Computed values

Compound & Space group & Case & Method & Result & experimental value \\
\hline
fluorite TiO2 & Fm-3m & - & AM05 & Poisson's ratio (Hill) 0.350 & TiO2 (phase not stated): Poisson's ratio = 0.28 (polycrystal, 298 K) \\
GeO4Si & F-43m & - & DFT-PBEsol & Poisson's ratio (Hill) 0.359; longitudinal sound velocity vl (polycrystalline) 8.787 km s⁻¹; aggregate shear-wave velocity VS 4.124 km s⁻¹; Debye temperature from elastic constants 518.8 K & - \\
SnSiO4 & F-43m & - & DFT-PBEsol & Poisson's ratio (Hill) 0.407; longitudinal sound velocity vl (polycrystalline) 7.374 km s⁻¹; aggregate shear-wave velocity VS 2.924 km s⁻¹; Debye temperature from elastic constants 349.9 K & - \\
nickel monoboride (NiB) & Pm-3m & - & DFT-PBEsol & Poisson's ratio (Hill) 0.375; longitudinal sound velocity vl (polycrystalline) 7.459 km s⁻¹; aggregate shear-wave velocity VS 3.332 km s⁻¹; Debye temperature from elastic constants 565.9 K & - \\
α-tin & - & - & DFT-r2SCAN & Poisson's ratio (Hill) 0.254; HV (empirical estimate) 3.826 GPa; longitudinal sound velocity vl (polycrystalline) 3.712 km s⁻¹; aggregate shear-wave velocity VS 2.132 km s⁻¹; Debye temperature from elastic constants 214.8 K & Debye temperature = 210 K (gray); Sn (I41/amd): Poisson's ratio = 0.33 (293 K, annealed), transverse speed of sound = 1.67 km/s (293 K, isotropic solid); Sn (body-centred tetragonal, I41/amd): Knoop hardness = 7 kgf/mm², or 0.069 GPa; Sn (phase not stated): longitudinal speed of sound = 3.32 km/s (bulk (plate) velocity) \\
Mg4Se3S & Pm-3m & - & DFT-PBE & Poisson's ratio (Hill) 0.221; longitudinal sound velocity vl (polycrystalline) 5.693 km s⁻¹; aggregate shear-wave velocity VS 3.406 km s⁻¹; Debye temperature from elastic constants 412.7 K & - \\
cubic CsSnBr3 & Pm-3m & - & DFT-PBE & Poisson's ratio (Hill) 0.307; longitudinal sound velocity vl (polycrystalline) 2.797 km s⁻¹; aggregate shear-wave velocity VS 1.475 km s⁻¹; Debye temperature from elastic constants 142.1 K & - \\
zincblende cadmium telluride & - & in the unit cell of HgTe & DFT (LDA) & Poisson's ratio (Hill) 0.341; longitudinal sound velocity vl (polycrystalline) 3.276 km s⁻¹; aggregate shear-wave velocity VS 1.611 km s⁻¹; Debye temperature from elastic constants 167.3 K & unstrained CdTe (F-43m): Poisson's ratio = 0.4; unstrained CdTe (sphalerite, F-43m): Debye temperature = 163 K (0 K); unstrained CdTe (zincblende, F-43m): longitudinal speed of sound = 3.4 km/s (300 K), transverse speed of sound = 1.7 km/s (300 K) \\
Cu3Au-type CdPt3 & - & - & DFT-PBE & Poisson's ratio (Hill) 0.372; longitudinal sound velocity vl (polycrystalline) 3.854 km s⁻¹; aggregate shear-wave velocity VS 1.739 km s⁻¹; Debye temperature from elastic constants 229.3 K & - \\
Au3Ga & Pm-3m & - & DFT-PBEsol & Poisson's ratio (Hill) 0.461; longitudinal sound velocity vl (polycrystalline) 3.157 km s⁻¹ & - \\
K4S4Sn & P-43m & - & DFT-PBEsol & Poisson's ratio (Hill) 0.293; longitudinal sound velocity vl (polycrystalline) 3.543 km s⁻¹; aggregate shear-wave velocity VS 1.918 km s⁻¹; Debye temperature from elastic constants 205.5 K & - \\
ZB indium(III) phosphide & - & - & DFT-PBEsol & Poisson's ratio (Hill) 0.292; HV (empirical estimate) 4.935 GPa; longitudinal sound velocity vl (polycrystalline) 4.823 km s⁻¹; aggregate shear-wave velocity VS 2.615 km s⁻¹; Debye temperature from elastic constants 295.8 K & Poisson's ratio = 0.36, microindentation hardness = 4.3 GPa (300 K), longitudinal speed of sound = 5.13 km/s (zincblende, 300 K), transverse speed of sound = 3.08 km/s, Debye temperature = 321 K (zincblende, 300 K) \\
elpasolite Cs2NaLaCl6 & Fm-3m & - & RPBE & Poisson's ratio (Hill) 0.294; longitudinal sound velocity vl (polycrystalline) 3.179 km s⁻¹; aggregate shear-wave velocity VS 1.716 km s⁻¹; Debye temperature from elastic constants 172.2 K & - \\
FeSi-type RuSi & P213 & - & AM05 & Poisson's ratio (Hill) 0.287; longitudinal sound velocity vl (polycrystalline) 6.892 km s⁻¹; aggregate shear-wave velocity VS 3.769 km s⁻¹; Debye temperature from elastic constants 534.0 K & - \\
ε-iron monosilicide & - & - & DFT-PBE & Poisson's ratio (Hill) 0.238; longitudinal sound velocity vl (polycrystalline) 7.996 km s⁻¹; aggregate shear-wave velocity VS 4.686 km s⁻¹; Debye temperature from elastic constants 695.5 K & Debye temperature = 690 K (from elastic constants, ultrasonic elastic constants) \\
Be5Au & F-43m & - & DFT-PBE & Poisson's ratio (Hill) 0.170; longitudinal sound velocity vl (polycrystalline) 6.537 km s⁻¹; aggregate shear-wave velocity VS 4.121 km s⁻¹; Debye temperature from elastic constants 637.8 K & - \\